With AM05, we obtain for RuNiCu [Fmm2] a density of states within about 0.2 eV of the Fermi level of 1.458 states/eV per atom and a mean Fermi velocity of 2.549 10⁵ m/s. Calculations on monoclinic Al3N6Sc2Y [#12] with LAK yield a hole mass (harmonic mean over directions) of 0.359 m_e. Calculations on hexagonal AlC2GaZr4 [#187] with LDA yield a density of states within about 0.2 eV of the Fermi level of 0.343 states/eV per atom. With GGA-PBEsol, we obtain for cubic BGdNi3 [#221] a net magnetic moment of 1.45 μB/atom. Calculations on pyrochlore Lu2Ti2O7 [Fd-3m] with GGA-PBE yield a calculated band gap of 2.62 eV. With GGA-PBE, we obtain for Pt2Si [I4/mmm] a lattice constant a of 3.965 Å, a lattice constant c of 6.010 Å, a density of 14.70 g/cm³, a mean distance to the nearest neighbour of 2.488 Å, a shortest distance from Pt to its first shell of neighbours of 2.488 Å and a longest distance from Pt to its first shell of neighbours of 3.005 Å. When Pt2Si (I4/mmm) is measured, a = 3.93, c = 5.91 Å (tetragonal) and the density is 16.268 g/cm³ (X-ray). With GGA-PBE, we obtain for rhombohedral BiIn3O6 [#146] (+3% uniaxial strain along [11-20]) an energy relative to the unstrained cell of 5.569 meV/atom and a uniaxial stress, positive in tension of 4.419 GPa. Calculations on orthorhombic F6NaTlZn2 [#25] with GGA-PBE yield a volume of 14.2 Å³/atom. Calculations on trigonal BInN2 [#156] with SevenNet-l3i5 (machine-learned potential) yield a lowest optical phonon at the zone centre (negative if imaginary) of 174.7 cm⁻¹. Calculations on rhombohedral AsBrCd2 [#160] (on the lattice of Cd2AsI) with PBE+D3(BJ) yield a mean distance to the nearest neighbour of 2.665 Å and a mean distance from the Br site to its 3 nearest neighbours of 2.923 Å. With SevenNet-l3i5 (machine-learned potential), we obtain for cubic BaHf2O6Sr [#225] a longitudinal speed of sound in a polycrystal of 6.132 km/s, a transverse speed of sound in a polycrystal of 3.554 km/s and an elastic Debye temperature of 481.3 K. With GFN1-xTB (tight binding), we obtain for PbSi5C6 [P3m1] an elastic constant C13 of 76.54 GPa, an elastic constant C33 of 405.4 GPa and an elastic constant C44 of 95.44 GPa. Calculations on HfCd2 [P63/mmc] with SevenNet-l3i5 (machine-learned potential) yield an elastic constant C44 of 14.20 GPa. Calculations on tetragonal As2P2Zn4Zr [#123] with MACE-MPA-0 (machine-learned potential) yield a shear modulus (Hill average) of 27.83 GPa, a Young's modulus (Hill average) of 74.58 GPa, an elastic constant C11 of 120.6 GPa, an elastic constant C12 of 47.48 GPa, an elastic constant C13 of 55.99 GPa and an elastic constant C33 of 141.4 GPa. With GGA-PBEsol, we obtain for monoclinic CuZr [#8] (+1.6% uniaxial strain along [100]) a longest distance from Zr to its first shell of neighbours of 3.325 Å and a mean transverse strain of -0.596 %. With GGA-PBE, we obtain for tetragonal Ca2Cl2CrO2 [#139] (remark: not the ground state) a calculated band gap of 0.49 eV. With r²SCAN, we obtain for γ-MoNi3 a density of states within about 0.2 eV of the Fermi level of 0.718 states/eV per atom. With GGA-PBEsol, we obtain for monoclinic AgIn5Te8 [#5] a lattice constant a of 8.785 Å, a lattice constant b of 12.37 Å, a lattice constant c of 8.802 Å, a density of 5.910 g/cm³, a mean distance to the nearest neighbour of 2.780 Å and a β of the conventional cell of 90.21 °. Calculations on hexagonal ordered W0.5Mo0.5S2 [#187] (+2% biaxial strain in the (0001) plane) with HSE yield a calculated band gap of 1.10 eV. Measurements on unstrained W0.5Mo0.5S2 (alloy, P63/mmc) find a band gap of 1.4 eV (photoluminescence at ambient conditions). Calculations on trigonal Cd2Hg2S3Se [#156] with GGA-PBE yield a lowest optical phonon at the zone centre (negative if imaginary) of 22.21 cm⁻¹. Calculations on GeSb2Te4 [R3m] with r²SCANh (remark: doubtful: the step to a band edge, which was taken from another method's bands, may not hold here) yield a calculated smallest direct gap of 0.338 eV. Calculations on monoclinic HfSSe [#12] (at 3 GPa) with r²SCAN+rVV10 yield a lowest optical phonon at the zone centre (negative if imaginary) of 59.67 cm⁻¹. Calculations on tetragonal BiBrO with LDA yield a hole mass (harmonic mean over directions) of 1.022 m_e. Calculations on cubic Laves phase Be2Ta (at 3 GPa) with PW91 yield a density of states within about 0.2 eV of the Fermi level of 0.646 states/eV per atom. Calculations on Hg3SeTe2 [C222] with GGA-PBE yield a density of states within about 0.2 eV of the Fermi level of 0.037 states/eV per atom. Calculations on monoclinic AlBIn2N4 [#8] with PET-MAD-S 1.6 (machine-learned potential) (remark: without LO-TO splitting) yield a highest zone-center phonon frequency of 972 cm-1. With LDA, we obtain for orthorhombic O5Ta2 [#59] (remark: doubtful: it includes the strain energy of another functional's geometry) a formation energy of -3.21 eV/atom. Experimentally, O5Ta2 (β, orthorhombic) has a formation enthalpy of -2047.3 kJ/mol. Calculations on rhombohedral Cd2GeO6Sn [#146] (+2.4% biaxial strain in the (0001) plane, other dimensions held) with GGA-PBE yield a mean electron effective mass of 0.13 m_e. With GGA-PBE, we obtain for tetragonal Cl6K2Sn (+1.5% uniaxial strain along [001]) a calculated smallest direct gap of 2.740 eV. Calculations on B2 RhY [#221] with GGA-PBE yield a volume of 20.2 Å³/atom. When RhY (Pm-3m) is measured, the volume is 19.77 Å³/atom (diffraction). Calculations on Cu3Au-type Pt3Sc with MACE-MPA-0 (machine-learned potential) yield a lowest optical phonon at the zone centre (negative if imaginary) of 109.9 cm⁻¹. With HSE, we obtain for Al2PSb [R3m] a calculated smallest direct gap of 1.079 eV.